First-principles data

With GGA-PBEsol, we obtain for YCoGa (space group Pnma) a volume of 17.1 Å³/atom.
With r2SCAN meta-GGA, we obtain for Hf5IrAl2 (space group I4/mcm) a volume of 20.0 Å³/atom.
With r2SCAN+U, we obtain for Pb3Fe2Te2O12 (space group No. 9) a volume of 13.6 Å³/atom.
Calculations on τ-boride Ti3Co20B6 with GGA-PBEsol yield a volume of 9.6 Å³/atom.
Calculations on 12R-Ba4CeMn3O12 with r2SCAN+U yield a volume of 14.0 Å³/atom. Measurements on Ba4CeMn3O12 (R-3m) find a volume of 13.88 Å³/atom (diffraction).
With r2SCAN meta-GGA, we obtain for V2Te2O9 (space group No. 43) a volume of 13.3 Å³/atom. In experiments on it, the volume is 13.21 Å³/atom (diffraction).
Calculations on Zr5RuSb2 (space group No. 140) with GGA-PBEsol yield a volume of 20.9 Å³/atom.
With r2SCAN meta-GGA, we obtain for Ca3Pd6Bi5 (space group No. 71) a volume of 22.8 Å³/atom.
With r2SCAN meta-GGA, we obtain for CsCuZrSe3 (space group No. 63) a volume of 27.1 Å³/atom. Experimentally, it has a volume of 26.32 Å³/atom (153 K, diffraction).
With GGA-PBEsol, we obtain for Sr2V5O9 (space group No. 123) a volume of 10.6 Å³/atom.
Calculations on SrW2O6 (space group No. 12) with HSE06 hybrid DFT yield a volume of 14.0 Å³/atom.
Calculations on Ti4CoBi2 (space group No. 140) with r2SCAN meta-GGA yield a volume of 19.4 Å³/atom.
With r2SCAN meta-GGA, we obtain for VAl5 (space group No. 182) a volume of 15.1 Å³/atom.
With r2SCAN+rVV10, we obtain for Cd2GaBi5 (space group No. 8) a volume of 29.3 Å³/atom.
Calculations on CaAl2As2O7 (space group R-3c) with r2SCAN meta-GGA yield a volume of 14.3 Å³/atom.
Calculations on SmMnSi2 (space group No. 63) with r2SCAN meta-GGA yield a volume of 18.0 Å³/atom.
With r2SCAN+rVV10, we obtain for Bi2OS2 (space group P4/nmm) a volume of 21.7 Å³/atom.
With r2SCAN meta-GGA, we obtain for PrPdHg (space group P-62m) a volume of 23.2 Å³/atom.
With HSE06+D3, we obtain for Mo7TeF48 (space group No. 71) a volume of 17.9 Å³/atom.
With r2SCAN+rVV10, we obtain for AgAlP2S6 (space group Fdd2) a volume of 21.6 Å³/atom.
With r2SCAN meta-GGA, we obtain for Mn6AgGeN2 (space group No. 123) a volume of 13.0 Å³/atom.
With r2SCAN+rVV10, we obtain for Pt2Sb3Te (space group No. 164) a volume of 23.9 Å³/atom.
Calculations on Zn3SeS2 (space group No. 44) with r2SCAN meta-GGA yield a volume of 20.6 Å³/atom.
Calculations on NdPO4 (space group No. 180) with r2SCAN meta-GGA yield a volume of 15.5 Å³/atom. Experimentally, NdPO4 (P21/c) has a volume of 12.14 Å³/atom (diffraction).
Calculations on TlBC4N4 (space group No. 88) with r2SCAN meta-GGA yield a volume of 17.8 Å³/atom.
Calculations on CdI2-type GeI2 (space group No. 164) with r2SCAN+rVV10 yield a volume of 35.5 Å³/atom. In the lab, GeI2 (P-6m2) shows a volume of 32.94 Å³/atom (diffraction).
With HSE06+D3, we obtain for MnVOF5·4H2O (space group No. 1) a volume of 9.0 Å³/atom.
Calculations on CaPtZn2 (space group No. 63) with r2SCAN meta-GGA yield a volume of 18.9 Å³/atom.
Calculations on Ba2GeP2 (space group No. 14) with r2SCAN+rVV10 yield a volume of 29.4 Å³/atom.
Calculations on Sr2MgTeO6 (space group No. 12) with r2SCAN meta-GGA yield a volume of 12.4 Å³/atom.
Calculations on Y5BS4 (space group No. 87) with r2SCAN+rVV10 yield a volume of 20.8 Å³/atom.
With r2SCAN+rVV10, we obtain for RbNa2P (space group No. 59) a volume of 29.3 Å³/atom.